| Compound | Space group | Case | experimental value | Theory | Remark | Result |
|---|---|---|---|---|---|---|
| Ge4 Hf1 Nb3 | Pmmn | - | - | MACE-MPA-0 (machine-learned potential) | - | min. optical phonon freq. at Γ (imag. as negative) -53.64 1/cm |
| Ge1 Pt3 Si3 Ti1 | Pm | - | - | TPSS | - | electronic density of states near the Fermi level (within about 0.2 eV) 0.551 states/eV per atom |
| Cl2 In1 S2 Y1 | - | nanosheet | - | GGA-PBE | - | electron band mass 0.58 m0 |
| TaVNb2S10 | Cm | - | - | GGA-PBEsol | - | mean atomic volume 23.1 Å^3/atom |
| Sn1 Ti6 Zn1 | P-6m2 | +1% biaxial strain in the (11-20) plane | - | GGA-PBEsol | - | relative change in the (11-20) interplanar spacing -0.842 % |
| Mo1 N1 | P6_3/mmc | -2.4% biaxial strain in the (0001) plane | unstrained Mo1 N1 (phase not stated): band gap 0 eV (a metal, no gap) | optB88-vdW | - | calculated band-gap energy 0.00 eV |
| Be2 Ge1 Li1 Pb1 | P4/nmm | - | - | GGA-PBE | - | enthalpy of formation 0.20 eV atom⁻¹ |
| cubic ZrO2 | Fm-3m | at 5 GPa | ZrO2 (monoclinic, P21/c) at ambient pressure: smallest direct gap 5.3 eV (electron energy loss spectroscopy) | HSE06@PBE | - | calculated smallest direct gap 5.686 eV |
| F12 Ni1 P2 | I-42d | - | - | PBE+U | - | enthalpy of formation -2.75 eV atom⁻¹ |
| Nb1 O4 V1 | P-4m2 | - | - | r²SCAN | - | electronic density of states near the Fermi level (within about 0.2 eV) 0.070 states/eV per atom; DOS spin polarization near EF 71.92 %; largest single-site spin moment (m_max) 1.812 μB |
| As3 Cd2 I1 | C2/c | +4.5% biaxial strain in the (001) plane | - | GGA-PBE | - | electron band mass 0.30 m0 |
| Mn1 Pb3 Se2 Te2 | Pm | - | - | r²SCAN | not the ground state | calculated band-gap energy 0.76 eV |
| Fe3 Ga2 Mn3 | C2/m | +0.8% biaxial strain in the (010) plane | - | GGA-PBEsol | - | magnetization M 1.23 μB/atom |
| ordered Sn0.5Si0.5O2 | P2_1 | - | - | r²SCAN | doubtful | hole effective mass mh* harmonically averaged over directions 5.334 m0 |
| FeZn13 | C2/m | +1.6% biaxial strain in the (001) plane | - | r²SCAN | - | electronic density of states near the Fermi level (within about 0.4 eV) 0.265 states/eV per atom |
| ordered Hg0.5Zn0.5Se | P3m1 | +2.4% uniaxial strain along [1-100], other dimensions held | - | PW91 | - | total energy per atom referenced to zero strain 3.258 meV atom⁻¹; uniaxial stress σ (positive in tension) 1.556 GPa |
| Ga1 N4 Sc2 Y1 | R-3m | R-3m order with 20% unlike pairs | - | GGA-PBE | - | mean atomic volume 11.9 Å^3/atom |
| α-quartz SiO2 | - | -1% biaxial strain in the (0001) plane | unstrained SiO2 (P3221): volume 12.58 Å³/atom (298 K, diffraction) | PET-MAD-S 1.6 (machine-learned potential) | - | mean atomic volume 12.4 Å^3/atom |
| Al2 Sn1 | I4/mmm | on the lattice of Al2Pb | - | LDA | - | mean Fermi speed 11.58 10⁵ m/s |
| half-Heusler TiNiSn | F-43m | - | bulk modulus 124.9 GPa | MACE-MPA-0+D3(BJ) (machine-learned potential) | - | B0 143 GPa |
| Cl6 Tl2 W1 | Fm-3m | on the lattice of Cs2WCl6 | - | GGA-PBE | - | average nearest-neighbour interatomic distance 2.687 Å; ⟨d⟩ from the Tl site to its 12 NNs 3.746 Å |
| Nb1 O4 Y1 | P2/c | - | - | SevenNet-l3i5 (machine-learned potential) | - | enthalpy of formation -3.08 eV atom⁻¹ |
| SrCd | Pm-3m | - | - | PBE+D3 | - | C44 18.27 GPa; VRH Poisson's ratio 0.242; longitudinal sound velocity vl (polycrystalline) 2.921 km/s; transverse elastic wave velocity in the polycrystal 1.704 km/s; elastic-constant Debye temperature TD 175.0 K |
| rutile TiO2 | P4_2/mnm | - | formation enthalpy -945 kJ/mol (rutile, 298 K) | GGA-PBE | - | enthalpy of formation -3.09 eV atom⁻¹ |